{"formula": "LuSbI6", "sg": "No. 5", "case": "2D form, 2-layer", "xc": "HSE06+D3", "calculated band gap [eV]": 3.3}
{"formula": "V3Cu2(001) slab", "sg": "No. 139", "case": "film thickness 13.7 Å", "xc": "PBEsol", "calculated band gap [eV]": 0.0}
{"formula": "PdCu8", "case": "(100)-oriented slab, ~12 Å slab cut parallel to {110} of the cubic parent structure, with Au occupying the outermost Cu sites", "xc": "WC", "calculated band gap [eV]": 0.0}
{"formula": "cobalt monogermanide(001) slab", "sg": "No. 62", "case": "film thickness 9.1 Å", "lab value": "bulk CoGe (P213): band gap 0 eV (metallic, no gap)", "xc": "HSE06", "calculated band gap [eV]": 0.0}
{"formula": "TaWMo2", "case": "(010)-oriented slab, film thickness ~9 Å, plane indexed on the ordered lattice, Nb replacing the outermost Mo atoms", "xc": "HISS+SOC", "calculated band gap [eV]": 0.0}
{"formula": "VHfTaO6", "sg": "P42nm", "case": "(100) surface, 9.5 Å film", "xc": "HSE06", "calculated band gap [eV]": 2.5}
{"formula": "CuAgGe2P2S2", "sg": "No. 6", "xc": "r²SCAN", "calculated band gap [eV]": 0.0}
{"formula": "InGaO2", "sg": "R-3m", "case": "(11-20) surface, 6.0 Å film", "xc": "r²SCAN", "remark": "doubtful: the gap is so narrow that the bands may be crossed or inverted", "calculated band gap [eV]": 0.1}
{"formula": "Pd3Au(100) slab", "sg": "No. 139", "case": "film thickness 3.9 Å", "xc": "r²SCAN", "calculated band gap [eV]": 0.0}
{"formula": "Hf5CoZn4", "sg": "P4/mmm", "case": "(110) surface, 6.8 Å film", "xc": "PBEsol", "calculated band gap [eV]": 0.0}
{"formula": "CuSn2", "case": "(001)-oriented slab, ca. 12 Å thick, outermost tin exchanged for indium", "xc": "r²SCAN", "calculated band gap [eV]": 0.0}
{"formula": "In5CP2N2", "sg": "No. 12", "xc": "vdW-DF-cx", "calculated band gap [eV]": 0.0}